When WNi7 (space group P-6m2) is calculated with r2SCAN, the lattice parameter a is 5.013 Å, the c is 4.067 Å, the crystallographic density Dx is 11.16 g/cc and the mean nearest-neighbour (NN) spacing is 2.480 Å. When K2BaIrO5 (space group Immm) (-0.5% biaxial strain in the (001) plane) is calculated with r2SCAN, the lattice parameter a is 3.827 Å, the lattice parameter b is 5.880 Å, the c is 12.61 Å, the crystallographic density Dx is 5.708 g/cc, the mean nearest-neighbour (NN) spacing is 2.199 Å and the smallest first-neighbour distance of iridium is 1.914 Å. When Rh8Ge (space group I4/mmm) ((110) in-plane biaxial strain of -1.5%) is calculated with r2SCAN+rVV10, the mean density of states in a window of roughly ±0.2 eV centred on EF is 1.382 states/eV per atom. We ran r2SCAN on CoNiAgSb4 (space group C2/m) ((010) in-plane biaxial strain of +1%) and found that its volume per atom is 20.7 Å³/atom. We ran MACE-MPA-0 (machine-learned potential) on Cd3MnS3Se (space group Amm2) (+2% biaxial strain parallel to (001), zero out-of-plane strain) and found that its strain energy Es is 6.190 meV atom⁻¹ and its average in-plane normal stress (+ tensile, − compressive) is 1.827 GPa. Measurements on SnSe (Pnma) find a formation enthalpy of -94.1 kJ/mol (298 K). We ran MACE-MPA-0 (machine-learned potential) on tin(II) selenide (space group P6_3/mmc) and found that its ΔEf is -0.40 eV atom⁻¹. We ran LDA on TiNb2CoCu6 (space group P4mm) and found that its mean density of states in a window of roughly ±0.2 eV centred on EF is 0.755 states/eV per atom. When Ti4CoCu (space group P4/mmm) is calculated with PBEsol, the mean density of states in a window of roughly ±0.2 eV centred on EF is 0.652 states/eV per atom, the spin polarization near EF is -0.69 % and the maximum site-projected spin moment is 0.350 μ_B. When Li2Ge2Se3 (space group C2/m) is calculated with LDA, the computed minimum vertical band gap is 0.838 eV. When Ba2SeH2 (space group I4/mmm) (under uniaxial strain of +1.6% in the [100] direction) is calculated with HSE06, the computed VBM–CBM gap is 2.94 eV. In the lab, MgY (Pm-3m) shows a volume of 27.65 Å³/atom (diffraction). When CsCl-type MgY is calculated with TPSS, the volume per atom is 27.2 Å³/atom. We ran rSCAN on AgBi2S3Cl (space group P2_1/m) ((001) in-plane biaxial strain of +1%) (remark: doubtful) and found that its hole conductivity effective mass (directional harmonic mean) is 0.627 m_e. When gamma-TiCu (under +1.5% shear between [110] and [001]) is calculated with EAM (force field), the strain energy Es is 0.736 meV atom⁻¹ and the tangential stress is 1.097 GPa. When CuMn3Ag2 (space group Pm) is calculated with GAM, the mean density of states in a window of roughly ±0.2 eV centred on EF is 0.513 states/eV per atom, the spin polarization near EF is 8.63 % and the maximum site-projected spin moment is 3.847 μ_B. We ran PBEsol on In3Al4P4As3 (space group R3m) (at 1.5 gigapascals) and found that its volume per atom is 23.1 Å³/atom. We ran PBEsol+DMFT on CaMnAs2 (space group I4/mmm) (at 1.5 gigapascals) and found that its largest long-lived d-shell local moment in the paramagnetic state is 4.143 μ_B and its max. instantaneous d moment is 4.248 μ_B. We ran PBEsol on Au2AgIn2Sn (space group R3m) ((0001) in-plane biaxial strain of -1.2%) and found that its mean density of states in a window of roughly ±0.2 eV centred on EF is 0.338 states/eV per atom and its average in-plane normal stress (+ tensile, − compressive) is -0.984 GPa. We ran r2SCAN on Hf2FePtSb2 (space group I-42d) (+2.4% biaxial strain in the (001) plane) and found that its hole conductivity effective mass (directional harmonic mean) is 0.379 m_e, its strain energy Es is 19.33 meV atom⁻¹ and its average in-plane normal stress (+ tensile, − compressive) is 6.275 GPa. When C18H14O2Se2 (space group P-1) (at 1 GPa) is calculated with GLLB-SC, the computed minimum vertical band gap is 1.289 eV. When AgInSeTe (space group R3m) (-2.4% biaxial strain in the (0001) plane) is calculated with PBEsol, the volume per atom is 29.6 Å³/atom. We ran r2SCAN on Cu2ZrTe3 (space group P2_1/m) (remark: doubtful: it includes the strain energy of another functional's geometry) and found that its ΔEf is -0.59 eV atom⁻¹. We ran PBEsol on C8H5NiS5 (space group P2_1) and found that its maximum site-projected spin moment is 0.370 μ_B. We ran PBEsol+DMFT on Fe6CoNi5 (space group P2/m) and found that its largest long-lived d-shell local moment in the paramagnetic state is 2.062 μ_B and its max. instantaneous d moment is 2.492 μ_B. When AmO2 (Fm-3m) is measured, the formation enthalpy is -932.3 kJ/mol (298 K, solution calorimetry). We ran r2SCAN on AmO2 (space group Fm-3m) and found that its ΔEf is -3.25 eV atom⁻¹.